Simulation summary

GGA-PBEsol run on tetragonal MoO₂, P21/c starting geometry finished: atomic volume = 11.3 Å³ per atom; vs measured: volume 11.02 Å³/atom (diffraction)
AM05 run on Pb₂TiRuO₆ in Pmm2, no. 25, biaxial ε_∥ = +1.6%, (001) plane finished: maximum spin magnetic moment on a single atom = 0.289 Bohr magnetons
GGA-PBEsol run on RbSn2PCl6 in P4/mmm, +2.4% biaxial strain in the (100) plane finished: mean density of states in a window of roughly ±0.2 eV centred on E_F = 1.430 states/eV per atom, E_strained − E_unstrained = 7.166 meV atom⁻¹, average in-plane stress (tensile positive) = 1.483 GPa
r²SCAN run on Na2ZnV2O7 in P-421m finished: maximum spin magnetic moment on a single atom = 0.000 Bohr magnetons
GGA-PBE run on TiSi₂TaC₄ in P3m1, no. 156 finished: cell parameter a = 3.210 angstrom, cell parameter along the c axis = 10.92 angstrom, mass per unit volume = 5.677 g cm⁻³, average nearest-neighbor distance = 1.954 angstrom, smallest first-neighbour distance of titanium = 2.002 angstrom, maximum first-shell Ti–neighbour separation r_max = 2.122 angstrom
GGA-PBE run on ordered Ba₀.₅Sr₀.₅F₂ in Imma, no. 74 finished: E_form = -3.89 eV per atom
DFT-LDA run on InSe in Pnnm, no. 58 finished: computed lowest direct band-gap energy E_dir = 0.980 eV; vs measured: InSe (hexagonal layered): smallest direct gap 1.4 eV
PBE+D3(BJ) run on WVS₄ in P-3m1, no. 164 finished: mean density of states in a window of roughly ±0.4 eV centred on E_F = 0.279 states/eV per atom, near-E_F spin polarization = -18.46 %, maximum spin magnetic moment on a single atom = 0.714 Bohr magnetons